Computed values

| Compound | Symmetry | System | measured | Method | Remark | Result |
|---|---|---|---|---|---|---|
| GaSi2 | P-3m1, No. 164 | in the GaAl2 lattice | - | WC | - | D(E) averaged from about 0.2 eV below to about 0.2 eV above EF 0.423 states/eV per atom |
| Cd6Se5Te | R3 | +3% uniaxial strain along [0001] | - | PBEsol | - | CBM effective mass 0.05 m_0 |
| HfVSe4 | P4/mmm, No. 123 | - | - | PBE | - | volume 22 Å^3/atom |
| ε-Ag3Sn | Pmmn, No. 59 | biaxially strained by +0.8% in the (010) plane | unstrained Ag3Sn (Pmmn): volume = 18.49 Å³/atom (diffraction) | PBE | - | volume 20 Å^3/atom |
| MnPtNi2 | Cmmm | - | - | PET-OMat-S (machine-learned potential) | not the ground state | B0 186 GPa |
| GdGaOSe2 | Pca2_1, No. 29 | - | - | PBE+U | - | highest spin magnetic moment among all atomic sites 6.850 μB |
| Ge5Se4Te | C2/m, No. 12 | at 2 GPa | - | LAK | - | volume 24 Å^3/atom |
| RbPbI2Br | Pmmm, No. 47 | at 2 GPa | - | LDA | - | CBM effective mass 0.21 m_0 |
| Ruddlesden-Popper Sr2SnO4 | I4/mmm, No. 139 | - | - | PBEsol | - | hole effective mass (harmonic mean over directions) 1.333 m_0 |
| ZrTa2C3 | P-3m1, No. 164 | biaxially strained by +2.4% in the (0001) plane | - | PET-OMat-S (machine-learned potential) | - | strain energy 21.78 meV/atom; ⟨σ∥⟩ (tension positive) 12.02 GPa |
| Pt2Se3Te | P-3m1, No. 164 | biaxially strained by -2% in the (0001) plane | - | PBE+D3(BJ) | doubtful: it relaxed to a cell whose proportions differ from the given one's by over 8% | theoretical energy band gap 0.0 eV |
| 15R-ZnS | R3m, No. 160 | - | volume = 19.85 Å³/atom (15-layer polytype, diffraction) | PBEsol | - | volume 19 Å^3/atom |
| In2GaAlO6 | Cm, No. 8 | -2% [010] uniaxial strain | - | PBE | - | theoretical lowest direct band-gap energy E_dir 1.526 eV |
| Ba2FeTaO6 | P4/mmm | - | - | PBE | not the ground state | volume 14 Å^3/atom |
| CdMg2ZnO4 | Amm2, No. 38 | biaxially strained by +1.2% in the (001) plane | - | PET-OMAD-S (machine-learned potential) | - | strain energy 1.943 meV/atom; ⟨σ∥⟩ (tension positive) 1.942 GPa |
| NbW3CrN5 | P3m1, No. 156 | - | - | LDA | - | magnetic moment per atom 0.0 μ_B/atom |